Calculated properties

## ordered Ge<sub>0.875</sub>Si<sub>0.125</sub> (C2/m, no. 12)
DFT (PBEsol) results
lattice constant a: 11.28 Å
lattice constant b: 7.995 Å
lattice constant c: 8.004 Å
density: 4.936 g/cm³
mean distance to the nearest neighbour: 2.427 Å
β of the conventional cell: 90.00 °

## CdSn<sub>5</sub>S<sub>6</sub> (Cmm2, no. 35)
rev-vdW-DF2 results
lattice constant a: 7.081 Å
lattice constant b: 21.26 Å
lattice constant c: 3.981 Å
density: 4.978 g/cm³
mean distance to the nearest neighbour: 2.662 Å

## Tl4CoO3 (C2/c)
PBE+U results
lattice constant a: 13.75 Å
lattice constant b: 6.209 Å
lattice constant c: 10.05 Å
β of the conventional cell: 115.0 °

## Cd<sub>5</sub>Hg<sub>3</sub>S<sub>7</sub>Se (R3m, no. 160), uniaxial strain ε = +3% along [0001]
DFT (PBE) results
lattice constant a: 4.200 Å
lattice constant c: 85.54 Å
density: 5.593 g/cm³
mean distance to the nearest neighbour: 2.598 Å
shortest distance from S to its first shell of neighbours: 2.585 Å
longest distance from S to its first shell of neighbours: 2.620 Å

## Cs2AgAuCl6 (Fm-3m)
DFT (PBEsol) results
lattice constant a: 10.16 Å
density: 4.966 g/cm³
mean distance to the nearest neighbour: 2.736 Å
experiment: a = 10.45 Å (diffraction)

## CsGaS2-mC16 (C2/c), +0.5% uniaxial strain along [010]
DFT (PBE) results
lattice constant a: 7.712 Å
lattice constant b: 12.45 Å
lattice constant c: 6.004 Å
density: 3.334 g/cm³
mean distance to the nearest neighbour: 2.678 Å
shortest distance from S to its first shell of neighbours: 2.325 Å
experiment: CsGaS2 (monoclinic KFeS2 type, chains, C2/c): a = 7.388, b = 12.128, c = 5.899 Å (single crystal, 293 K, single-crystal XRD, on the paper's own axes)

## Cu2Fe4V6O17 (Cm)
PBE+U results
lattice constant a: 15.63 Å
lattice constant b: 6.332 Å
lattice constant c: 11.53 Å
β of the conventional cell: 132.0 °

## Rb<sub>2</sub>CoNiF<sub>6</sub> (P4/mmm, no. 123)
PBE+U results
lattice constant a: 4.159 Å
lattice constant c: 8.315 Å

## CoNiGeSi (Pmn2<sub>1</sub>, no. 31), biaxial ε<sub>∥</sub> = -3.6%, (001) plane
DFT (PBE) results
lattice constant a: 3.131 Å
lattice constant b: 5.131 Å
lattice constant c: 6.103 Å
density: 7.396 g/cm³
mean distance to the nearest neighbour: 2.282 Å
shortest distance from Co to its first shell of neighbours: 2.304 Å

## bismuth oxyselenide (I4/mmm, no. 139), at p = 1.5 GPa
DFT (PBE) results
lattice constant a: 3.907 Å
lattice constant c: 12.29 Å
density: 9.362 g/cm³
mean distance to the nearest neighbour: 2.526 Å
shortest distance from Se to its first shell of neighbours: 3.295 Å
longest distance from Se to its first shell of neighbours: 3.907 Å
experiment: Bi2O2Se (tetragonal layered, I4/mmm) at ambient pressure: a = 3.88, c = 12.16 Å

## Se (C2/m), at 1 GPa
DFT (r2SCAN) results
lattice constant a: 6.866 Å
lattice constant b: 3.792 Å
lattice constant c: 5.192 Å
density: 5.824 g/cm³
mean distance to the nearest neighbour: 2.639 Å
shortest distance from Se to its first shell of neighbours: 2.616 Å
experiment: Se (trigonal, P3121) at ambient pressure: density 4.819 g/cm³ (298 K)

## Pd<sub>5</sub>Hg (P3m1, no. 156)
DFT (PBE) results
lattice constant a: 2.880 Å
lattice constant c: 27.25 Å
density: 12.43 g/cm³
mean distance to the nearest neighbour: 2.797 Å
shortest distance from Hg to its first shell of neighbours: 2.880 Å
longest distance from Hg to its first shell of neighbours: 2.891 Å

## ordered Sn<sub>0.25</sub>Si<sub>0.25</sub>Ge<sub>0.5</sub> (P-4m2, no. 115)
DFT (r2SCAN) results
lattice constant a: 4.108 Å
lattice constant c: 5.863 Å
density: 4.901 g/cm³
mean distance to the nearest neighbour: 2.485 Å

## Ag3In3SnSb (Pm), -1.2% biaxial strain in the (010) plane
DFT (r2SCAN) results
lattice constant a: 5.598 Å
lattice constant b: 4.629 Å
lattice constant c: 7.350 Å
density: 7.921 g/cm³
mean distance to the nearest neighbour: 2.821 Å
shortest distance from Sb to its first shell of neighbours: 2.800 Å

## YNi<sub>2</sub>Si<sub>2</sub> (I4/mmm, no. 139), at p = 4 GPa
DFT (PBEsol) results
lattice constant a: 3.890 Å
lattice constant c: 9.380 Å
density: 6.142 g/cm³
mean distance to the nearest neighbour: 2.409 Å
shortest distance from Si to its first shell of neighbours: 2.263 Å
longest distance from Si to its first shell of neighbours: 2.377 Å
experiment: YNi2Si2 (I4/mmm) at ambient pressure: a = 3.959, c = 9.55 Å (diffraction)

## galena (lead sulphide) (Fm-3m, no. 225)
DFT (r2SCAN) results
lattice constant a: 5.975 Å
density: 7.451 g/cm³
mean distance to the nearest neighbour: 2.987 Å
experiment: a = 5.97 Å (rock salt, 298 K), density 7500 kg/m³, or 7.5 g/cm³ (cubic, 299 K)